Calculated properties

WVS4 (P-6m2, no. 187) was studied in optB88-vdW, where its magnetic moment equals 0.10 μ_B/atom.

In experiments on LaMnSi2 (Cmcm), the net moment is 0.45 μB/atom (extrapolated to infinite field, at 4.2 K, by magnetic measurements, on a polycrystal). Within AM05, LaMnSi<sub>2</sub> (Cmcm, No. 63) ((100) in-plane biaxial strain of -3%, no out-of-plane cell relaxation) is found to have a magnetic moment of 0.43 μ_B/atom.